First-principles data

- Mg2MnWO6 in R3: r2SCAN+U maximum local magnetic moment 4.16 Bohr magnetons, FM stabilisation energy against the most favourable competing order -8 meV per magnetic atom
- cobalt tellurite (CoTeO3) in Pnma: r2SCAN+rVV10 maximum local magnetic moment 2.53 Bohr magnetons, μ_0M_s 0.00 T, FM stabilisation energy against the most favourable competing order -19 meV per magnetic atom
- Fe2NiSi in F-43m: r²SCAN maximum local magnetic moment 2.90 Bohr magnetons, μ_0M_s 1.42 T, modulus of the electron spin polarization P(EF) 20 %, FM stabilisation energy against the most favourable competing order 65 meV per magnetic atom [experiment: saturation moment per atom = 1.025 μB (inverse Heusler, Hg2CuTi type, SQUID magnetometry)]
- Rb3V2Br7 in Cmmm: r2SCAN+U maximum local magnetic moment 2.53 Bohr magnetons, μ_0M_s 0.00 T, FM stabilisation energy against the most favourable competing order -107 meV per magnetic atom
- Rb2FeCl4 in Fmmm: r2SCAN+U+rVV10 maximum local magnetic moment 3.59 Bohr magnetons, μ_0M_s 0.00 T, FM stabilisation energy against the most favourable competing order -49 meV per magnetic atom
- Cu3O4 in C2/m: r2SCAN+rVV10 (remark: the magnetic order is undecided) maximum local magnetic moment 0.26 Bohr magnetons, μ_0M_s 0.16 T, modulus of the electron spin polarization P(EF) 53 %, FM stabilisation energy against the most favourable competing order 0.0 meV per magnetic atom
- KV2O4 in P21/m: GGA-PBE maximum local magnetic moment 1.13 Bohr magnetons, μ_0M_s 0.37 T, modulus of the electron spin polarization P(EF) 100 %, FM stabilisation energy against the most favourable competing order 0.0 meV per magnetic atom
- SrMn2H6 in Fd-3m: r²SCAN maximum local magnetic moment 2.34 Bohr magnetons, μ_0M_s 0.81 T, modulus of the electron spin polarization P(EF) 16 %, FM stabilisation energy against the most favourable competing order 90 meV per magnetic atom